Computed values

Calculations on tetragonal Pt2MnMgN (P4/mmm, #123) with PBEsol (remark: not the ground state) yield an enthalpy of formation of -0.15 eV atom⁻¹.
With PET-OMat-S (machine-learned potential), we obtain for orthorhombic NiPt6ReMn (Fmm2, #42) a Voigt–Reuss–Hill shear modulus of 92.72 GPa, an isotropic Young's modulus in the Voigt–Reuss–Hill (VRH) scheme of 244.2 GPa, a Poisson's ratio from the Hill-averaged bulk and shear moduli of 0.317, a longitudinal sound velocity vl (polycrystalline) of 4.306 km/s, an aggregate shear-wave velocity VS of 2.230 km/s and a Debye temperature (elastic) of 304.4 K.
With PET-OMat-S (machine-learned potential), we obtain for beta-GaCo (+1.5% biaxial strain parallel to (111)) a cell volume per atom of 12.2 A^3/atom. In experiments on unstrained GaCo (Pm-3m), the volume is 11.98 Å³/atom (diffraction).
Calculations on orthorhombic CuMnLa2Si4 (Amm2, #38) with PBEsol yield a magnetic moment of 0.30 μB per atom.
Calculations on orthorhombic sulfur(IV) oxide (Aea2, #41) (at p = 2 GPa) with r²SCAN+D3(BJ) yield a cell volume per atom of 15.0 A^3/atom. Experiment gives SO2 (Aea2) at ambient pressure a volume of 18.45 Å³/atom (143 K, diffraction).
Calculations on tetragonal GaCuDy2 (P4/mmm, #123) ([001] axis strained uniaxially by -0.75%) with HISS (remark: not the ground state) yield a magnetic moment of 2.59 μB per atom.
With MACE-MPA-0 (machine-learned potential), we obtain for La2CoCuSi4 (Amm2) a cell volume per atom of 18.4 A^3/atom.
Calculations on Mn3Pb3Se5Te (P3m1) with HSE06 yield a magnetic moment of 1.25 μB per atom.
Calculations on cubic lanthanum gallium oxide with DD-RSH-CAM yield a calculated minimum direct band gap of 5.833 eV. In experiments on LaGaO3 (orthorhombic perovskite, Pnma), the band gap is 4.4 eV.
Calculations on Sc2BiSbO8 (Cmmm) with r2SCAN yield a cell length a of 6.675 angstrom, a b lattice parameter of 6.933 angstrom, a lattice constant c of 6.444 angstrom, a mass per unit volume of 6.110 g/cm3 and a nearest-neighbor distance averaged over all atoms of 2.023 angstrom.
With PBEsol, we obtain for simple hexagonal elemental silicon (P6/mmm, #191) a cell volume per atom of 14.9 A^3/atom. In experiments on Si (Fd-3m), the volume is 20.02 Å³/atom (diffraction).
Calculations on tetragonal MnPt5 (P4/mmm, #123) with PBEsol (remark: not the ground state) yield a magnetic moment of 0.58 μB per atom.